According to the learned potential PET-OMATPES, at its own relaxed structure and not DFT's, La₂CoO₄ in Ibam, orthorhombic has a MLIP-relaxed volume of 19.88 Å³ per atom, an E_f (MLIP energies, MLIP-relaxed geometries) of -2.779 eV/atom and an energy relative to competing phases from a machine-learning potential at its own optimized geometries of 203 meV per atom. Measurements on La2CoO4 (Cmce) find a volume of 13.50 Å³/atom (diffraction).
At the r²SCAN level, La₂Co₃ in Cmce, orthorhombic shows a formation enthalpy of -0.02 eV/atom.
At the a learned potential, which relaxed it where DFT didn't level, V₃CAs in P6₃/mmc, hexagonal shows a relaxed volume (MLIP only) of 12.35 Å³ per atom, a MLIP formation energy of the MLIP-relaxed structure of -0.244 eV/atom and a MLIP hull distance at the MLIP-optimized geometry of 331 meV per atom.
At the HSE06 level, LuCuP₂Se₆ in P2₁, monoclinic shows a calculated band-gap energy of 2.49 eV.
At the r²SCAN level, Cu2CdSnTe4 in I-42m shows a bulk modulus B_0 of 49 GPa.
According to PBE+U, FeV2O4 in Fddd has a cell volume per atom of 11.2 Å³ per atom. In the lab, FeV2O4 (Fd-3m) shows a volume of 10.79 Å³/atom (diffraction).
At the PBE0 level, K₂LiInF₆ in P3̄m1, trigonal shows a calculated band-gap energy of 8.26 eV.
According to r2SCAN+rVV10, Ta₅Hg in P4/mmm, tetragonal (non-spin-polarized) has a cell volume per atom of 18.1 Å³ per atom.
According to HSE06, Rb₂NaP in P6₃/mmc, hexagonal has a formation enthalpy of -0.25 eV/atom.
At the GW (G0W0 from r2SCAN) level, lithium zinc silicate (Li₂ZnSiO₄) in C222₁, orthorhombic (start: r²SCAN) shows a calculated band-gap energy of 7.16 eV.
At the HSE06 level, TlLuS2 in P63/mmc shows a calculated band-gap energy of 1.79 eV.
At the r2SCAN+U level, GaCrWO₆ in Cmmm, orthorhombic shows a largest atomic magnetic moment of 2.39 Bohr magnetons, a saturation magnetization of 0.00 T and an energy of the lowest non-ferromagnetic order relative to the ferromagnetic state of -10 meV per magnetic atom.
According to PBE, SrCaPtAs in P4/nmm has a total magnetic moment per atom of 0.00 Bohr magnetons per atom.
According to PBEsol+DMFT at 600 K with a fixed double counting, TaMnFe in Imma, orthorhombic (double counting: fixed, kelvin: 600) has a share of the density of states projected onto magnetic ions at the poorer gap edge in dynamical mean-field theory (0 if there is no gap or a wide band sets it) of 0.0 %.
According to r²SCAN, imiterite Ag₂HgS₂ (non-spin-polarized) has a calculated density of 7.69 g/cc and a cohesive energy of the solid of 2.59 eV/atom. In experiments on Ag2HgS2 (imiterite, P21/c), the density is 7.85 g/cm³.
At the r²SCAN level, Li2Fe(SO4)2 in P21/c shows a formation enthalpy of -1.78 eV/atom.